SrMgNiH4 (P213): calculated and measured properties

Volume. Calculations give 11.6 Å³/atom with DFT (r2SCAN) and 11.45 Å³/atom with r²SCAN+rVV10. Experiment gives 11.71 Å³/atom (diffraction).